C6H10Br2N2 (P21/c): calculated and measured properties

Volume: lab: 11.11 Å³/atom (100 K, diffraction) | calculated: r2SCAN+rVV10 11.31 Å³/atom